First-principles data

r²SCAN run on Cd2Ba3As2S2 (R-3m, rhombohedral) finished: electronic permittivity by r2SCAN = 7.38
HSE06 run on LiHgBO3 (P-6) finished: computed band gap = 2.49 eV
r²SCAN run on Be2TaZrSi2 (P-3m1, trigonal) finished: magnetic moment = 0.00 μB per atom
r²SCAN run on ZrSi (Cmcm, orthorhombic) finished: density = 5.25 g/cm³, energy above competing phases = 178 meV/atom, cohesive energy = 5.98 eV/atom, states at Fermi level = 0.37 per eV per atom; vs expt.: ZrSi (phase not stated): density = 5.65 g/cm³ (X-ray)
r²SCAN run on Ag35Se (P-6m2, hexagonal) finished: magnetic moment = 0.00 μB per atom
HSE06 run on MoO3 (P213, cubic) finished: computed least direct gap = 4.12 eV; vs expt.: MoO3 (orthorhombic alpha-MoO3, Pnma): smallest direct gap = 3.2 eV (nanostructure, diffuse reflectance spectroscopy)
r2SCAN+rVV10 run on Sn2SrAs2 (R-3m, rhombohedral), (0001) surface plane finished: ionization energy = 3.97 eV
r²SCAN run on Sn2Pd2SmPr3O14 (C2/m, monoclinic), neutral O vacancy (VO), in the oxygen-rich limit finished: formation energy = 2.40 eV
r²SCAN run on HfZrCo2Al8Sb4 (I4/mmm), no spin finished: computed band gap = 0.00 eV
r²SCAN run on CoTe3 (R-3, rhombohedral) finished: bulk modulus = 57 GPa
r²SCAN run on Hf2ON2 (C2/c), (11-1) surface finished: ionization energy = 4.56 eV
r2SCAN+rVV10 run on LaI2Cl (Cmcm, orthorhombic) finished: formation energy = -2.11 eV per atom
r²SCAN run on AlGa2Ir2 (I4/mmm, tetragonal) (remark: the magnetic order is undecided) finished: largest atomic moment = 0.36 μB, magnetisation = 0.13 T, size of the spin polarisation at Fermi level = 29 %, lead of parallel spins over the best other order = 0.0 meV per magnetic atom
r²SCAN run on Pr2NiO4 (I4/mmm) finished: volume = 13.1 Å³ per atom; vs expt.: Pr2NiO4 (Cmce): volume = 13.16 Å³/atom (diffraction)
r²SCAN run on Fe2Co2Al7 (C2/m) finished: mean energy of a set of vacancies = 1.04 eV
r²SCAN run on TaNbC (Pmc21) finished: formation energy = -0.64 eV per atom
GGA-PBEsol run on Zr4O5N2 (C2/m, monoclinic), (001) surface plane finished: ionization energy = 5.92 eV
r²SCAN run on α-Ta2SrO6 finished: computed band gap = 3.82 eV; vs expt.: band gap = 4.4 eV (powder, diffuse-reflection absorption spectroscopy)
r²SCAN run on Ni2SiAs (P21/m) finished: magnetic moment = 0.00 μB per atom
r2SCAN+rVV10 run on CuInSiS4 (I-4) finished: shear modulus = 24 GPa, Young's modulus = 61 GPa
r2SCAN+rVV10 run on CdPb2S3 (P3m1, trigonal) finished: bulk modulus = 67 GPa
HSE06 run on Hf2CdCaO6 (R-3, rhombohedral) finished: computed least direct gap = 5.37 eV
r2SCAN+rVV10 run on Li3Sb(OH)6Cl2 (P63mc), (11-20) surface finished: surface energy = 0.37 J/m²
r2SCAN+rVV10 run on Pb8TlCs8Br23 (Cm, monoclinic), (031) surface plane finished: surface energy = 0.25 J/m²